Simulation summary

With r²SCAN, we obtain for WSe2 (C2/m) (no spin) an average volume per atom of 22.7 A^3/atom. Experimentally, WSe2 (P63/mmc) has a volume of 20.15 Å³/atom (diffraction).
Calculations on orthorhombic Cu₂GaGe (No. 59) with r²SCAN yield a formation enthalpy of 0.04 eV per atom.
Calculations on cubic LaVP₂ (No. 216) with r2SCAN+rVV10 yield a maximum local magnetic moment of 1.49 Bohr magnetons, a μ_0M_s of 0.00 T, a magnitude of the spin polarisation P at the Fermi energy of 0.00 % and an energy by which FM order is favored over the best competing order of -25 meV per magnetic atom.
With r²SCAN, we obtain for monoclinic Ti₂Ga₂N (No. 12) a formation enthalpy of -1.01 eV per atom.